First-principles data

Calculations on PbS4Sr3 (Pm-3m) with r2SCAN+rVV10 yield an energy of formation of -2.0 eV/atom. Calculations on In3GaSb4 (P-43m) with r2SCAN+rVV10 yield a shear modulus of 25 GPa and a Young's modulus of 63 GPa. Calculations on O4Sr2Zr (Pbca) with r2SCAN yield a bulk modulus of 125 GPa. With r2SCAN+rVV10, we obtain for BaAu2Bi2 (I4/mmm) a shear modulus of 14 GPa and a Young's modulus of 40 GPa. With r2SCAN, we obtain for R-Nb2O5 (C2/m) a shear modulus of 55 GPa and a Young's modulus of 148 GPa. Measurements on Nb2O5 (P2/m) find a shear modulus of 58.5 GPa (polycrystal, 295 K, sonic resonance). Measurements on Nb2O5 (phase not stated) find a Young's modulus of 150 GPa (ceramic, 293 K, hot pressed, approximate). Calculations on Ca4Sn4Te7Se (P4mm) with r2SCAN yield a volume of 32 Å³/atom. With r2SCAN, harmonic, we obtain for HfLuN2 (P4/mmm) (element: Hf) a root-mean-square displacement of Hf along one axis at 298 K by r2SCAN of 0.053 Å. With r2SCAN, we obtain for MoO4Tl (P-3) a bulk modulus of 13 GPa. With r2SCAN, we obtain for C3ScZr2 (C2/m) a calculated band gap of 0.0 eV. Calculations on Ge3O8Zn2 (P4_332) with r2SCAN yield a volume of 11 Å³/atom. Measurements on Ge3O8Zn2 (P4332) find a volume of 10.65 Å³/atom (diffraction). Calculations on Au4Be3 (P4/mmm) with r2SCAN yield a shear modulus of 43 GPa and a Young's modulus of 118 GPa. Calculations on KO2Ti (I-42d) with r2SCAN+U yield an energy of formation of -2.6 eV/atom.